Within LDA, Ta2WRu (F-43m) is found to have an atomic volume of 15.5 Å³ per atom.
tetragonal Ni₈CrV (P4/m, #83) was studied in optB88-vdW, where its atomic volume equals 11.0 Å³ per atom.
rhombohedral VSe₂ (R3̄m, #166) was studied in LDA (remark: doubtful), where its atomic volume equals 19.0 Å³ per atom.
monoclinic BaTeF₆ (C2/m, #12) was studied in HSE06 (remark: doubtful), where its atomic volume equals 25.5 Å³ per atom. When BaTeF6 (Fdd2) is measured, the volume is 16.11 Å³/atom (diffraction).
tetragonal KRbCs₂S₂ (P4̄m2, #115) was studied in PBEsol, where its atomic volume equals 39.6 Å³ per atom.
Within r²SCAN+SOC, tetragonal ordered HgS₀.₇₅Se₀.₂₅ (I4/mmm, #139) is found to have an atomic volume of 21.5 Å³ per atom.
orthorhombic ordered Mg₀.₇₅Zn₀.₂₅O (Pmm2, #25) (-1.5% equibiaxial strain in (001)) was studied in r2SCAN, where its atomic volume equals 10.9 Å³ per atom.
Within LDA, monoclinic Cl (P2₁/c, #14) is found to have an atomic volume of 22.5 Å³ per atom. Experiment gives Cl (Cmce) a volume of 28.86 Å³/atom (113 K, diffraction).
Within PBEsol, trigonal Ga₅InP₃As₃ (P3m1, #156) is found to have an atomic volume of 22.2 Å³ per atom.
cubic Mn₃Si (Pm3̄n, #223) was studied in HISS (remark: doubtful), where its atomic volume equals 16.0 Å³ per atom. When Mn3Si (Fm-3m) is measured, the volume is 11.71 Å³/atom (diffraction).
PdAuAgIn (I-4m2) was studied in r2SCAN, where its atomic volume equals 17.4 Å³ per atom.
Within HSE06, trigonal Al₂ZrSr₂BaO₉ (P3̄m1, #164) (+1% equibiaxial strain in (0001)) is found to have an atomic volume of 12.4 Å³ per atom.
trigonal In₃Pt₂Pd (P3̄m1, #164) was studied in PBEsol, where its atomic volume equals 17.4 Å³ per atom.
fcc Ir (uniaxial [110] strain of -0.8%) was studied in vdW-DF-cx, where its atomic volume equals 14.2 Å³ per atom. In the lab, unstrained Ir (Fm-3m) shows a volume of 14.15 Å³/atom (diffraction).
Within HSE06, tetragonal Mo₂W₂GeSi₇ (P4mm, #99) is found to have an atomic volume of 13.5 Å³ per atom.
Within r2SCAN, Ga8Sb5As3 (I-4m2) is found to have an atomic volume of 26.5 Å³ per atom.
Within r2SCAN, orthorhombic SnPb₂SSe₂ (Fmm2, #42) is found to have an atomic volume of 27.9 Å³ per atom.
Within PET-OMat-S+D3(BJ) (machine-learned potential), tetragonal AlGaIn₂Sb₄ (P4̄m2, #115) is found to have an atomic volume of 31.9 Å³ per atom.
monoclinic In₄N₃P (Pm, #6) was studied in PBEsol, where its atomic volume equals 17.6 Å³ per atom.
GaMo₂C MAX phase (P6₃/mmc, #194) (+2% equibiaxial strain in (0001)) was studied in r2SCAN, where its atomic volume equals 13.5 Å³ per atom.
cubic RhAgSrH₆ (F4̄3m, #216) was studied in MS2, where its atomic volume equals 10.5 Å³ per atom.
Within HSE06, tetragonal CuAg₂AsS₄ (I4̄2m, #121) is found to have an atomic volume of 21.4 Å³ per atom.
rhombohedral GdKTe₂ (R3̄m, #166) (uniaxial [0001] strain of -0.8%) was studied in PET-OMat-S (machine-learned potential), where its atomic volume equals 37.0 Å³ per atom. Experimentally, unstrained GdKTe2 (R-3m) has a volume of 35.66 Å³/atom (diffraction).
cubic Ir₇Mo (Fm3̄m, #225) was studied in HSE06, where its atomic volume equals 14.1 Å³ per atom.